DFT results

Q: What does LDA give for InGaAlN₃ (P3m1) (remark: doubtful)?
A: The reciprocal of the direction-averaged inverse hole effective mass is 0.422 m_e.

Q: What does vdW-DF-cx give for AuIn3PAs3 (Amm2) (on the lattice of GaIn3PAs3)?
A: The average DOS within approximately ±0.2 eV of the Fermi level is 0.371 states/eV per atom.

Task: estimate the PBEsol result for HfZr₂TaO₈ (P-4m2) ((100) biaxial strain, ε∥ = -3%, ε⊥ = 0) (remark: doubtful).
Answer: average DOS within approximately ±0.4 eV of the Fermi level 0.297 states/eV per atom

Task: estimate the PET-MAD-S 1.6 (machine-learned potential) result for YInGaN₃ (Imm2).
Answer: lowest zone-center optical phonon frequency (negative if imaginary) -188.6 cm⁻¹

Experimentally, WMoS2Se2 (alloy, P63/mmc) has an optical gap of 1.74 eV (nanostructure, UV-Vis absorbance).
Task: estimate the GW (G₀W₀@PBE) result for WMoS₂Se₂ (Cm).
Answer: calculated Eg^dir 1.842 eV

Task: estimate the PBEsol result for SbMoN (P4/nmm).
Answer: average DOS within approximately ±0.2 eV of the Fermi level 0.283 states/eV per atom, orientationally averaged unscreened plasma frequency 1.561 eV, ab-plane unscreened plasma frequency 1.883 eV, Drude plasma energy ħω_p along the c axis 0.468 eV, directionally averaged resistivity–mean free path product 44.05 10⁻¹⁶ Ω m² and basal-plane ρλ 32.16 10⁻¹⁶ Ω m²

In experiments on unstrained NaSbF6 (Fm-3m), the volume is 17.13 Å³/atom (diffraction).
Task: estimate the PBEsol result for NaSbF6 (Fm-3m) (-0.8% uniaxial strain along [110]).
Answer: mean atomic volume 18.7 A^3/atom

Q: What does GW (G₀W₀@PBE) give for ordered AlP₀.₅As₀.₅ (P-4m2) (lattice fixed to that of Ga₂PAs)?
A: The calculated band gap is 1.89 eV.

Q: What does SevenNet-l3i5 (machine-learned potential) give for NiGa₂S₂Se₂ (C2) (remark: without LO-TO splitting)?
A: The highest Γ-point phonon frequency is 318 cm⁻¹.

Q: What does PET-OMat-S (machine-learned potential) give for Hf3InN4 (Pm-3m)?
A: The polycrystalline shear modulus in the Voigt-Reuss-Hill approximation is 115.5 GPa, the Young's modulus (Voigt–Reuss–Hill average) is 295.0 GPa, the C11 is 434.4 GPa, the C12 is 114.3 GPa, the C44 is 92.56 GPa and the Poisson's ratio (Voigt–Reuss–Hill average) is 0.278.

Q: What does BLYP give for Cu3Au-type Pt₃Zn (remark: doubtful)?
A: The average DOS within approximately ±0.2 eV of the Fermi level is 0.995 states/eV per atom.

Q: What does LDA give for Ba₂ScGaO₄F₂ (I4/mmm) (under biaxial strain of +1% in the (110) plane) (remark: doubtful)?
A: The reciprocal of the direction-averaged inverse hole effective mass is 1.103 m_e.

Measurements on InSe (P63/mmc) find a band gap of 1.28 eV.
Task: estimate the PBE+D3(BJ) result for β-InSe (P63/mmc).
Answer: calculated Eg^dir 0.360 eV

In experiments on MnBr2 (P-3m1), the bulk modulus is 18.7 GPa.
Task: estimate the rev-vdW-DF2 result for manganous bromide (MnBr₂) (P-3m1) (remark: not the ground state).
Answer: incompressibility 22 GPa

Task: estimate the PET-OMAD-S (machine-learned potential) result for SbAlNP (P3m1).
Answer: lowest zone-center optical phonon frequency (negative if imaginary) -25.62 cm⁻¹

Task: estimate the SevenNet-0 (machine-learned potential) result for ordered In₀.₇₅Ga₀.₂₅As (Pmm2) (under biaxial strain of -1% in the (001) plane).
Answer: total energy per atom referenced to zero strain 1.160 meV atom⁻¹ and average in-plane stress (tensile positive) -0.667 GPa

Task: estimate the PBE result for ordered PbSe₀.₅Te₀.₅ (Pm) (under biaxial strain of -1.5% in the (010) plane).
Answer: mean atomic volume 32.2 A^3/atom

Q: What does LDA give for In3Ga3Al2P8 (P3m1)?
A: The reciprocal of the direction-averaged inverse hole effective mass is 0.258 m_e.

Task: estimate the PET-OMAD-S+D3(BJ) (machine-learned potential) result for ordered Sc₀.₇₅In₀.₂₅N (R-3m) ([0001] axis strained uniaxially by -3%).
Answer: total energy per atom referenced to zero strain 10.81 meV atom⁻¹ and uniaxial tensile stress (negative in compression) -10.11 GPa

Q: What does MEAM (force field) give for MnFe₅Co (Cm) (under biaxial strain of +1.5% in the (100) plane)?
A: The total energy per atom referenced to zero strain is 5.902 meV atom⁻¹ and the average in-plane stress (tensile positive) is 5.231 GPa.

Task: estimate the PET-OMat-S+D3(BJ) (machine-learned potential) result for ZnSnO₂ (P4mm) (at p = 1 GPa).
Answer: mean atomic volume 15.8 A^3/atom

Experimentally, ZrW2 (Fd-3m) has a = 7.61 Å (C15 (Cu2Mg type)) and a density of 14.31 g/cm³ (Cu2Mg type).
Q: What does PBE give for ZrW₂ (Fd-3m)?
A: The cell parameter a is 7.649 Å, the ρ is 13.62 g cm⁻³, the average nearest-neighbour interatomic distance is 2.860 Å, the minimum first-shell coordination distance d_min of W is 2.704 Å and the maximum first-shell bond length around tungsten is 2.704 Å.

Q: What does LDA give for ordered In₀.₅Ga₀.₅Sb (P3m1)?
A: The mean atomic volume is 30.7 A^3/atom.

Task: estimate the LDA result for KZnAs (P6₃/mmc).
Answer: calculated band gap 0.57 eV

In experiments on unstrained TaN (P-6m2), the volume is 10.78 Å³/atom (diffraction).
Task: estimate the PBEsol result for WC-type tantalum(III) nitride ([1-100] axis strained uniaxially by +2.4%).
Answer: mean atomic volume 10.8 A^3/atom

Task: estimate the LAK result for Ba2PbSnCl8 (P4mm).
Answer: calculated Eg^dir 3.586 eV

Q: What does MACE-MPA-0 (machine-learned potential) give for VCr₃B₃C (Amm2) (under biaxial strain of -1.6% in the (001) plane)?
A: The total energy per atom referenced to zero strain is 9.273 meV atom⁻¹ and the average in-plane stress (tensile positive) is -11.60 GPa.

Q: What does LDA give for ordered SrBr₁.₅I₀.₅ (P-6m2) (under biaxial strain of +0.75% in the (10-10) plane)?
A: The electron effective mass m* is 0.40 m_e.

Measurements on Ga0.6Al0.4N (alloy, wurtzite, P63mc) find a band gap of 4.22 eV (film, 295 K, optical transmission).
Task: estimate the HSE06 result for ordered Ga₀.₆Al₀.₄N (I-4m2).
Answer: calculated Eg^dir 3.900 eV

Task: estimate the HSE06 result for Sn₂ZrTiO₆ (Pmm2) (lattice fixed to that of Pb₂ZrTiO₆).
Answer: calculated band gap 2.36 eV

Task: estimate the PBE result for Ag₆STeI₂ (C2).
Answer: electron effective mass m* 0.09 m_e

Q: What does PBE give for In₃PAs₂ (C2) (C2-type order, 56% pairs of dissimilar atoms)?
A: The relative energy vs. the C2 ordering with 50% heteroatomic pairs is 0.877 meV atom⁻¹.